First-principles data

LuAgOSe in P4/nmm was studied in HSE06, where its enthalpy of formation equals -2.03 eV per atom. Within PBEsol, wolframite-type GaTaO4 (+0.5% [100] uniaxial strain) is found to have a static εr of 22.6. GaAlB3N5 in R3m was studied in r²SCAN (remark: without LO-TO splitting), where its maximum zone-center phonon frequency (no LO-TO splitting) equals 1238 1/cm. BaSrZn2SiSn in P3m1 was studied in r2SCAN+SOC, where its enthalpy of formation equals -0.53 eV per atom. Within r²SCAN, IrRh2Ga3 in P4/mmm is found to have an electron-phonon resistivity at 300 K of 14.7 uOhm cm. BaMgSb in I4/mmm was studied in r²SCAN, where its mass density equals 4.760 g/cm^3, its mean nearest-neighbour distance equals 3.252 Å, its lattice parameter a equals 4.734 Å, its unit-cell edge length c equals 17.64 Å and its mean Ba-site bond distance (CN = 9) equals 3.642 Å. Within PBEsol, TiSiO4 in I-4m2 is found to have an average volume per atom of 10.0 Å³/atom. Mg2Sb3As in C2 was studied in HSE06, where its calculated direct band gap equals 1.385 eV. Y6Pd2LiAg3 in I4mm was studied in MACE-MPA-0 (machine-learned potential), where its average volume per atom equals 23.6 Å³/atom. Within PBEsol, Zn4GaSi in Pmmm is found to have a N(E) within ~0.2 eV of EF of 0.315 states/eV per atom, a direction-averaged Drude plasma frequency of 10.54 eV and a ⟨ρλ⟩ (orientational average) of 6.334 10⁻¹⁶ Ω m². Within PBEsol, CaMg3PAsI2 in Pm is found to have an average distance between Ca and its 3 nearest neighbours of 2.845 Å and an average distance between Mg and its 3 nearest neighbours of 2.617 Å. RbAgF2 in R-3m was studied in HSE06, where its mass density equals 3.649 g/cm^3, its mean nearest-neighbour distance equals 2.236 Å, its lattice parameter a equals 4.170 Å, its unit-cell edge length c equals 20.97 Å and its mean Rb-site bond distance (CN = 6) equals 2.811 Å. Within PET-MAD-S 1.6 (machine-learned potential), RuCuAl in P4/nmm is found to have an enthalpy of formation of -0.30 eV per atom. Be2Zn2TeS3 in Cm was studied in HSE06, where its average volume per atom equals 18.9 Å³/atom. Ti2NbV2Fe in C2/m (-4.5% biaxial strain parallel to (100)) was studied in HSE12s (remark: without LO-TO splitting), where its maximum zone-center phonon frequency (no LO-TO splitting) equals 426 1/cm. Within PBEsol+DMFT, TaNb3C4 in I4/mmm is found to have a maximum dynamically screened moment of a d shell in the paramagnetic state of 0.025 μB, a largest unscreened (instantaneous) d-shell local moment of 1.653 μB and a quasiparticle mass enhancement factor m*/mb of 1.046. B1 HfC (+1% [110] uniaxial strain) was studied in revTPSS, where its average volume per atom equals 12.4 Å³/atom. Nb2WVC4 in P3m1 was studied in LDA, where its average volume per atom equals 10.4 Å³/atom. CuAgAl2S2Se2 in P1 was studied in r²SCAN, where its effective mass of electrons equals 0.20 m_e. MgIr2Sn2 in P-3m1 was studied in PBEsol, where its elastic constant C33 equals 295.5 GPa, its elastic constant C44 equals 54.34 GPa, its direction-averaged Drude plasma frequency equals 5.071 eV, its intraband plasma frequency ωp (E ∥ ab) equals 5.438 eV, its unscreened plasma frequency along c equals 4.241 eV and its ⟨ρλ⟩ (orientational average) equals 13.12 10⁻¹⁶ Ω m². Within PBEsol, Au3Ag4 in Immm (+1.2% uniaxial strain along [010]) (remark: without LO-TO splitting) is found to have a maximum zone-center phonon frequency (no LO-TO splitting) of 161 1/cm. Within PBEsol0+SOC, Sr3CaSe4 in Cmmm is found to have an average volume per atom of 28.7 Å³/atom. Within r2SCAN+rVV10, CdGa2O4 spinel is found to have an average volume per atom of 11.3 Å³/atom. TiCrSn2O8 in Immm was studied in PET-OMat-S (machine-learned potential) (remark: without LO-TO splitting), where its maximum zone-center phonon frequency (no LO-TO splitting) equals 748 1/cm. Within PET-OMAD-S (machine-learned potential), ScNbV4 in F-43m (remark: doubtful: the cell is unstable against strain in DFT) is found to have a bulk modulus K of 133 GPa. Hf2Pd3Ag in P4mm (+1% uniaxial strain along [001]) was studied in HSE06, where its calculated Eg equals 0.00 eV. L10 PtMn was studied in PBEsol+DMFT, where its calculated Eg equals 0.00 eV. In the lab, it shows a band gap of 0 eV (metallic, no gap). ScTiZn4Al2 in P4/mmm was studied in PBEsol, where its enthalpy of formation equals -0.19 eV per atom. Within HSE06+D3(BJ), SbS2 in C2 is found to have a calculated direct band gap of 1.785 eV. ZnTe in F-43m was studied in PET-MAD-S 1.6 (machine-learned potential), where its average volume per atom equals 28.5 Å³/atom. Experiment gives it a volume of 28.22 Å³/atom (diffraction). Zr3Bi in P63/mmc was studied in HSE06, where its N(E) within ~0.2 eV of EF equals 0.938 states/eV per atom. CdCN2 in I-4m2 was studied in PBEsol, where its static εr equals 7.1.